TiMoRe$_{2}$ (space group No. 225), at the lattice parameters of TiMoMn$_{2}$
functional: PBE
remark: without LO-TO splitting
highest zone-center phonon frequency: 342 cm-1

Ga4P2AsSb (space group Pm)
functional: PBE
remark: without LO-TO splitting
highest zone-center phonon frequency: 336 cm-1

hcp copper
functional: GFN1-xTB (tight binding)
remark: without LO-TO splitting
highest zone-center phonon frequency: 149 cm-1

CsCl-type cobalt monoaluminide, uniaxial strain ε = +2% along [111]
functional: MACE-MPA-0 (machine-learned potential)
remark: without LO-TO splitting
highest zone-center phonon frequency: 291 cm-1

BiSb (space group R3m)
functional: PBEsol
remark: without LO-TO splitting
highest zone-center phonon frequency: 121 cm-1

NaCu2 (space group Fd-3m), on the lattice of NaAg2
functional: PBEsol
remark: without LO-TO splitting
highest zone-center phonon frequency: 151 cm-1

yttrium monotelluride (space group No. 187), +2.25% equibiaxial strain in (0001)
functional: PBEsol
remark: without LO-TO splitting
highest zone-center phonon frequency: 176 cm-1

Cu2GaBS4 (space group I-4)
functional: PET-OMAD-S (machine-learned potential)
remark: without LO-TO splitting
highest zone-center phonon frequency: 610 cm-1

NbWS$_{4}$, two-dimensional crystal
functional: MACE-MPA-0 (machine-learned potential)
remark: without LO-TO splitting
highest zone-center phonon frequency: 382 cm-1

tetragonal perovskite barium titanium oxide, uniaxial strain ε = +1% along [001]
functional: PBEsol
remark: without LO-TO splitting
highest zone-center phonon frequency: 535 cm-1
experiment: unstrained BaTiO3 (P4mm): highest zone-centre phonon 515 cm⁻¹ (single crystal, Raman)

chalcopyrite magnesium silicon nitride, uniaxial strain ε = +1% along [110]
functional: PBEsol
remark: without LO-TO splitting
highest zone-center phonon frequency: 864 cm-1
experiment: unstrained MgSiN2 (wurtzite-derived orthorhombic, Pna21): highest zone-centre phonon 1026 cm⁻¹ (powder, Raman)

SrPbPBr, two-dimensional crystal, at the lattice parameters of SrPbPI
functional: PBEsol
remark: without LO-TO splitting
highest zone-center phonon frequency: 268 cm-1

TiSiC$_{2}$ (space group No. 156)
functional: PBEsol
remark: without LO-TO splitting
highest zone-center phonon frequency: 821 cm-1

LaTeCl (space group No. 129), uniaxial strain ε = -3.6% along [110]
functional: PBEsol
remark: without LO-TO splitting
highest zone-center phonon frequency: 269 cm-1

Cd$_{2}$AuAg (space group No. 225), at the lattice parameters of Mg$_{2}$AuAg
functional: PBE
remark: without LO-TO splitting
highest zone-center phonon frequency: 137 cm-1

CdHg$_{3}$Se$_{4}$ (space group No. 215), -1.5% equibiaxial strain in (001)
functional: LDA
remark: without LO-TO splitting
highest zone-center phonon frequency: 192 cm-1

CoAgAl$_{2}$ (space group No. 99)
functional: MACE-MPA-0 (machine-learned potential)
remark: without LO-TO splitting
highest zone-center phonon frequency: 294 cm-1

MgCdB$_{2}$C$_{2}$ (space group No. 25)
functional: PET-OMat-S (machine-learned potential)
remark: doubtful: it relaxed to a cell whose proportions differ from the given one's by over 8%; without LO-TO splitting
highest zone-center phonon frequency: 1263 cm-1

InPS$_{4}$ (space group No. 82)
functional: PET-OMAD-S+D3(BJ) (machine-learned potential)
remark: without LO-TO splitting
highest zone-center phonon frequency: 546 cm-1

2H-copper indium oxide (space group No. 194)
functional: PBE
remark: without LO-TO splitting
highest zone-center phonon frequency: 673 cm-1
experiment: CuInO2 (3-layer polytype, R-3m): highest zone-centre phonon 678 cm⁻¹ (powder, Raman)

GaIn$_{2}$BBi$_{4}$ (space group No. 156)
functional: PET-OMat-S (machine-learned potential)
remark: without LO-TO splitting
highest zone-center phonon frequency: 418 cm-1

MoSi2-type Au$_{2}$Al, uniaxial strain ε = -3% along [001]
functional: EAM (force field)
remark: without LO-TO splitting
highest zone-center phonon frequency: 238 cm-1

TiNbMo$_{2}$ (space group No. 12), +3% shear, axes [001] and [010]
functional: PBE
remark: without LO-TO splitting
highest zone-center phonon frequency: 253 cm-1

nickel dibromide, two-dimensional crystal
functional: PBEsol
remark: without LO-TO splitting
highest zone-center phonon frequency: 215 cm-1

Y$_{5}$GaN$_{6}$ (space group No. 187)
functional: PET-OMAD-S (machine-learned potential)
remark: without LO-TO splitting
highest zone-center phonon frequency: 712 cm-1

Zr5CuPb3 (space group P63/mcm), at 0.5 GPa
functional: EAM (force field)
remark: doubtful: it relaxed to a cell whose proportions differ from the given one's by over 8%; without LO-TO splitting
highest zone-center phonon frequency: 229 cm-1

1T-titanium(IV) selenide, -0.8% equibiaxial strain in (0001)
functional: LDA
remark: without LO-TO splitting
highest zone-center phonon frequency: 312 cm-1

TiTaVN3 (space group Imm2)
functional: PET-OMat-S (machine-learned potential)
remark: without LO-TO splitting
highest zone-center phonon frequency: 608 cm-1

silicon(IV) oxide (space group No. 152), biaxially strained by +3.6% in the (0001) plane, cell otherwise fixed
functional: r2SCAN
remark: without LO-TO splitting
highest zone-center phonon frequency: 1173 cm-1
experiment: unstrained SiO2 (P3221): highest zone-centre phonon 1157 cm⁻¹ (1.5 K, infrared reflectivity fit)

SnS2O6 (space group Pa-3)
functional: MACE-MPA-0 (machine-learned potential)
remark: without LO-TO splitting
highest zone-center phonon frequency: 906 cm-1

MoAsBr (space group R3m), at 0.5 GPa
functional: PET-MAD-S 1.6+D3(BJ) (machine-learned potential)
remark: without LO-TO splitting
highest zone-center phonon frequency: 318 cm-1

ZrPtPd$_{2}$Ge$_{2}$ (space group No. 10)
functional: PET-OMAD-S (machine-learned potential)
remark: without LO-TO splitting
highest zone-center phonon frequency: 234 cm-1